Simulation summary

monoclinic HgSe in C2, #5 by MACE-MPA-0+D3(BJ) (machine-learned potential) → volume 26.3 Å³ per atom [lab value: HgSe (F-43m): volume = 28.15 Å³/atom (diffraction)]
tetragonal Mo7W in I4/mmm, #139 by DFT-r2SCAN → volume 15.7 Å³ per atom